DFT results

formula & symmetry & observed & method & result \\
\hline
ordered Mg0.5Zn0.5O & P-4m2 & Mg0.5Zn0.5O (alloy, P63mc): band gap 4.5 eV (film) & HSEsol & calculated Eg (direct) 3.66 eV; density 4.36 g/cc; energy above the convex hull of competing phases 78 meV per atom \\
Bi2GaAsTe6 & P3m1 & - & HSE & calculated Eg (direct) 0.62 eV \\
mullite-type Bi2Al4O9 & - & - & HSE & calculated Eg (direct) 4.09 eV \\
HfSi2O6 & C2/c & - & HSE & calculated Eg (direct) 7.52 eV \\
osmium oxide (OsO2) & P4_2/mnm & density 11.4 g/cm³ (tetragonal, 298 K) & HSE & calculated Eg (direct) 0.50 eV; density 11.49 g/cc \\
ordered AuGa0.5Al0.5S2 & P2/m & - & r2SCANh & calculated Eg (direct) 2.23 eV; calculated E_gap with SO coupling 1.43 eV; density 6.52 g/cc; energy above the convex hull of competing phases 37 meV per atom \\
ordered Ga1.5Al1.5O4 & Cm & - & HSE & calculated Eg (direct) 3.41 eV \\
potassium zinc arsenide (KZnAs) & P-6m2 & - & HSE & calculated Eg (direct) 1.25 eV \\
Na2Zn4W4SiO16F6 & P-1 & - & r2SCANh & calculated Eg (direct) 4.48 eV; calculated E_gap with SO coupling 4.34 eV; density 6.38 g/cc; energy above the convex hull of competing phases 34 meV per atom \\
LiGaGe2Si5As2 & P3m1 & - & HSE & calculated Eg (direct) 0.11 eV \\
sodium vanadium nitride (NaVN2) & I-42d & - & HSEsol & calculated Eg (direct) 2.60 eV; density 3.23 g/cc; energy above the convex hull of competing phases 41 meV per atom \\
Cs2InBi intermetallic & I4_1cd & - & HSE & calculated Eg (direct) 0.90 eV; calculated E_gap with SO coupling 0.84 eV \\